L10-ordered FePt, -1% equibiaxial strain in (001) by PBE -> density of states N(E) averaged over approximately EF ± 0.2 eV 0.642 states/eV per atom, average vF 5.265 10⁵ m/s, spin polarization near the Fermi level -38.67 %, maximum spin magnetic moment on a single atom 2.900 Bohr magnetons, strain energy Es 2.584 meV atom⁻¹, mean biaxial stress (tension positive) -3.108 GPa; vs lab value: FePt (P4/mmm): ordered moment 2.8 μB (for Fe, by neutron diffraction, on a bulk sample)
SnSe2 [I-42d] by RPBE (remark: doubtful) -> electron band mass 0.36 m_0; vs lab value: SnSe2 (trigonal, P-3m1): electron mass 0.4 m_e